Computed values

Within HSE06@PBE, rhombohedral KAsF₆ (-1.5% uniaxial deformation along [112̄0]) is found to have a calculated band gap of 7.3 eV.
Within rev-vdW-DF2, orthorhombic barium bismuth tantalum oxide (Ba₂BiTaO₆) (No. 25) (fixed Pb₂BiTaO₆ cell) is found to have a calculated band gap of 1.7 eV. Experiment gives Ba2BiTaO6 (R-3) a band gap of 3.2 eV (film, 40 nm, optical absorption).
Within r²SCAN+rVV10, monoclinic ordered Sn₀.₁₂₅Ge₀.₈₇₅Se (No. 8) is found to have a calculated band gap of 1.0 eV.
orthorhombic Al₂InAs₂Sb (No. 44) (+1.6% uniaxial deformation along [010]) was studied in HSE, where its calculated band gap equals 1.3 eV.
orthorhombic ordered CsSnCl₂.₅Br₀.₅ (No. 65) was studied in HSE06@PBE, where its calculated band gap equals 1.0 eV.
orthorhombic ordered Cd₀.₅Zn₀.₅F₂ (No. 65) (-1% uniaxial deformation along [100]) was studied in AM05, where its calculated band gap equals 3.2 eV.
Within rev-vdW-DF2, tetragonal cadmium zinc selenide (Cd₂ZnSe₃) (No. 139) is found to have a calculated band gap of 0.0 eV. Measurements on Cd2ZnSe3 (alloy, P63mc) find a band gap of 1.99 eV (295 K, photoluminescence).
Within GGA-PBEsol, HfZr (P-6m2) (at 1.5 GPa) is found to have a calculated band gap of 0.0 eV.
CaPtO3 (Cmcm) (at 4 GPa) was studied in HSE06@PBE, where its calculated band gap equals 3.0 eV.
Within HSE, monoclinic Ba₂AsVO₆ (No. 6) (fixed Ba₂SbVO₆ cell) is found to have a calculated band gap of 0.0 eV.
Within GW (G0W0 from PBE), vacancy-ordered double perovskite PtCs₂Cl₆ is found to have a calculated band gap of 4.4 eV. When it is measured, the optical gap is 2.16 eV (powder).
Within MS2, monoclinic Ti₄CN₃ (No. 12) is found to have a calculated band gap of 0.0 eV.